crystal; symmetry; system; lab value; theory; remark; result
WSiTe; P4/nmm; -; -; r2SCAN+D4; -; average volume per atom 20 Å³/atom
W4YbC4; I4/m; -; -; r²SCAN; -; "theoretical density 14.17 g/cc; energy above the convex hull of competing phases 42 meV per atom; cohesive energy (E_coh) 7.31 eV/atom; density of states at the Fermi energy 0.49 per eV per atom"
BiInTe; Pnma; temperature: 600, bands: hse06, carriers: electrons, doping: 19; -; strained cells' stresses (r2SCAN); -; longitudinal (P-wave) modulus fed into AMSET 38 GPa
Ga4NiKAs2; R-3m; spin-orbit: if heavy; -; r²SCAN; -; r2SCAN resistivity of a square wire of width 8 nm at 300 K, including any spin-orbit correction 28.1 μΩ·cm
RhYTe; F-43m; temperature: 300; -; r²SCAN; -; c-axis lattice thermal conductivity at 300 K from the Boltzmann transport equation with r2SCAN 7.24 W/(m·K)
ordered SnSb0.5As1.5(110) slab; I4/mmm; -; -; r2SCAN+rVV10; -; work function φ 4.3 eV
SnIn2Cd; P4/mmm; -; -; r2SCAN+rVV10; -; average volume per atom 25 Å³/atom
ScY3O6; R-3; -; -; Boltzmann equation in the hybrid HSE06; -; "relative coherence contribution to the lattice thermal conductivity at 300 K (BTE, HSE06) 4.13 %; κ_L,max/κ_L,min (HSE06, 300 K) 1.1; HSE06 lattice thermal conductivity along the least conductive direction at 300 K 11.4 W/(m·K); mean fractional phonon linewidth ⟨Γ/ω⟩ at T = 300 K from HSE06 1.5 %; orientationally averaged κ_ph at T = 300 K from the BTE with HSE06 force constants 12.20 W/(m·K)"
MgAgAs; F-43m; -; -; r²SCAN; -; formation enthalpy -0.4 eV/atom
Al4Co2O9; C2/m; -; -; Boltzmann equation in r2SCAN; -; "wave-like tunneling fraction of the lattice thermal conductivity at 300 K from the Boltzmann transport equation with r2SCAN 2.00 %; κ_L anisotropy (max/min) at 300 K from the r²SCAN phonon BTE 1.69; κ_lat along the lowest-conductivity axis (T = 300 K, r²SCAN) 34.0 W/(m·K); average phonon linewidth-to-frequency ratio at 300 K from the Boltzmann transport equation with r2SCAN 0.40 %; r2SCAN BTE lattice thermal conductivity at 300 K, averaged over x, y and z 45.49 W/(m·K)"
Co4SiP3; Pm; -; -; r²SCAN; the magnetic order is undecided; "site magnetic moment (max.) 0.12 Bohr magnetons; μ_0M_s 0.05 T; abs(P(E_F)) 37 %; energy change from FM to the most stable non-FM ordering 1.4 meV per magnetic atom"
Ni6SiO8; Fm-3m; temperature: 300; -; r2SCAN+U; -; "Γ_4ph/Γ_total of heat-carrying phonons at 300 K (r2SCAN+U, BTE) 3.0 %; mean free path at which the normalized cumulative κ_ph reaches 0.5 at 300 K in r²SCAN+U BTE calculations 97.6 nm"
Al6TaHf; P4/mmm; -; -; r²SCAN; -; net magnetization 0.0 μ_B/atom
Mn4FeS5; P4/nmm; -; -; r²SCAN; -; "site magnetic moment (max.) 4.29 Bohr magnetons; μ_0M_s 0.00 T; abs(P(E_F)) 0.00 %"
Be3ZnSe4(114) slab; P-4m2; -; -; r2SCAN+rVV10; -; γ_surf 0.6 J/m^2
ordered Mg2.5Zn0.5Sb2; P3m1; temperature: 300, bands: hse06, doping: 19; -; Boltzmann transport with scattering in proportion to the density of states (r2SCAN's bands fitted to HSE06's, with spin-orbit coupling); -; "S (n_e = 10¹⁹ cm⁻³, T = 300 K, τ⁻¹ ∝ DOS) -200 μV/K; p-type Seebeck coefficient S (10¹⁹ cm⁻³, 300 K, DOS-proportional scattering) 124 μV/K"
Cu2Sr6O9; P4/mnc; -; -; r2SCAN+U; -; "theoretical density 5.19 g/cc; energy above the convex hull of competing phases 56 meV per atom"
AuGa; Pnma; (210) surface; -; r2SCAN+rVV10; -; work function φ 4.7 eV
HfAl4C4; P63mc; -; -; r²SCAN; -; formation enthalpy -0.4 eV/atom
SnPbS2; P21/c; temperature: 300; SnPbS2 (alloy, Pnma): thermal conductivity 0.4 W/(m K) (95% dense, 295 K, laser flash); r2SCAN+rVV10; -; c-axis lattice thermal conductivity at 300 K from the Boltzmann transport equation with r2SCAN 0.90 W/(m·K)
BiLa2NaSeS; P3m1; -; -; rev-vdW-DF2; -; average volume per atom 30 Å³/atom
Fe3ScO6; Ia-3; -; -; HSE06; -; computed electronic band gap 3.4 eV
Ca2Sr3Ge; P4132; -; -; r²SCAN; -; formation enthalpy -0.2 eV/atom
Ti6CrFe14AlSi6; R-3; -; -; r²SCAN; -; net magnetization 0.0 μ_B/atom